DFT results

crystal, symmetry, case, functional, remark, ω_max(Γ) [cm^-1], experiment
AlPt2CaSr, #44, -, PBEsol, without LO-TO splitting, 334, -
FeMn2Ti3, #123, -, GAM, doubtful; without LO-TO splitting, 250, -
MoTaNb2, #12, -, PBEsol, without LO-TO splitting, 222, -
In2Ga2P3Sb, Amm2, -, HSE06, without LO-TO splitting, 339, -
NbHfN, #31, -, PBEsol, without LO-TO splitting, 578, -
HfBaSb2O8, #12, -, SevenNet-0+D3(BJ) (machine-learned potential), without LO-TO splitting, 820, -
CuRuNb, #194, -, PBEsol, without LO-TO splitting, 266, -
BiTl2CsF6, #146, -, HSE06, without LO-TO splitting, 435, -
Cu3Sc3SiSe8, P-4, -2.4% biaxial strain in the (001) plane, r2SCAN, without LO-TO splitting, 404, -
chalcopyrite ZnSnAs2, I-42d, "+1% biaxial strain in the (001) plane, other dimensions held", r2SCAN, without LO-TO splitting, 227, -
CdBa2TeO6, #148, biaxially strained by +2.4% in the (0001) plane, r²SCAN+D3(BJ)-ATM, without LO-TO splitting, 699, "unstrained CdBa2TeO6 (Fm-3m): highest zone-centre phonon 745 cm⁻¹ (powder, Raman)"
Sn2Ba, #164, -, rev-vdW-DF2, without LO-TO splitting, 150, -
La2Cu2GeAl, #187, -, PET-OMat-S (machine-learned potential), without LO-TO splitting, 262, -
Fe2Sr2OSe2F2, #139, at 8 gigapascals, PBEsol, without LO-TO splitting, 512, -
ZnAu2SiTe4, #82, -, r2SCAN, without LO-TO splitting, 325, -
NiFe2Hf3, #123, uniaxial [100] strain of +2%, MACE-MPA-0 (machine-learned potential), without LO-TO splitting, 197, -
YZrIr2Al, I-4m2, -1.2% uniaxial strain along [001], PET-OMat-S (machine-learned potential), without LO-TO splitting, 327, -
WGaScO6, #163, -, HSE06, without LO-TO splitting, 841, -
Ni3NbSi4, #146, -, PBEsol, without LO-TO splitting, 426, -
PdTi4, #139, -, PET-MAD-S 1.6 (machine-learned potential), without LO-TO splitting, 286, -
LiNi7, Fm-3m, on the lattice of PtNi7, PBEsol, without LO-TO splitting, 448, -
RhIrBaO6, #149, uniaxial [0001] strain of +0.5%, SevenNet-0 (machine-learned potential), without LO-TO splitting, 591, -
NbZr2LaO8, #82, -, PBEsol, without LO-TO splitting, 777, -
Sc4Ba3O9, #148, -, PBEsol, without LO-TO splitting, 723, -